Experiment gives InPt3 (Pm-3m) a volume of 15.86 Å³/atom (diffraction). At the LDA level, L12 InPt3 (No. 221) shows an average volume per atom of 15.5 Å³ per atom.
According to HSE12s, Pd5NiHf3Mg3 (No. 35) (P = 4 GPa) has an average volume per atom of 16.6 Å³ per atom.
At the r2SCAN level, FeIr3 (P4/mmm) (+2.4% biaxial strain in the (110) plane) shows an average volume per atom of 14.3 Å³ per atom.
According to AM05, Co2BaC2 (No. 139) has an average volume per atom of 13.1 Å³ per atom.